DFT results

| Formula | Space group | System | Functional | Volume [Å³ per atom] | expt. |
|---|---|---|---|---|---|
| tetragonal PtPd2Mg | P4/mmm | - | r²SCAN | 15 | - |
| tetragonal Mo5Mn3 | P4/mmm | - | PBEsol | 14 | - |
| orthorhombic AgAlO2 (silver aluminate) | Pna21 | (001) biaxial strain, ε = -1% | r²SCAN | 13 | unstrained AgAlO2 (Pna21): volume 12.73 Å³/atom (diffraction) |
| C10H6O6 | C2/c | at 3 GPa | rVV10 | 9 | C10H6O6 (C2/c) at ambient pressure: volume 10.47 Å³/atom (296 K, diffraction) |